DFT results

Compound, Symmetry, Functional, ΔEf [eV per atom], measured
α-Cs3Sb2Cl9, P321, vdW-DF3-opt2, -1.62, -
orthorhombic PdGe, -, r2SCAN0, -0.52, -
NiLu, Pnma, "PET-OMATPES (a learned potential that was trained on r2SCAN), at its own relaxed structure and not DFT's", -0.49, "formation enthalpy -95 kJ/mol (give or take 0.023, by high-temperature direct synthesis calorimetry)"
Cs2MgSn3Se8, P212121, vdW-DF-cx, -0.74, -
A15 SnNb3, -, optB88-vdW, -0.14, "NbSn0.3333 (alloy, Pm-3n): formation enthalpy -21.59 kJ/mol (298 K, Knudsen effusion mass spectrometry at high temperature)"
Al4BaSe7, Pc, LAK, -1.24, -
L12 LuPt3, Pm-3m, r2SCANh, -1.17, -
SnVRh2, I4/mmm, "HSE06, corrected for spin-orbit coupling", -0.78, -
filled skutterudite CeFe4P12, Im-3, hybrid DFT (HSE06), -0.47, -
MoOCl2, C2/m, PBE+D3, -1.39, formation enthalpy -126 kcal/mol (298 K)
LBO (LiB3O5), -, PBE0, -2.52, "formation enthalpy -1113.7 kcal/mol for Li2B6O10, or -2.683 eV/atom (polycrystal, 298 K, solution calorimetry)"
L12 Cu3Pd, Pm-3m, r2SCAN+D4, -0.09, -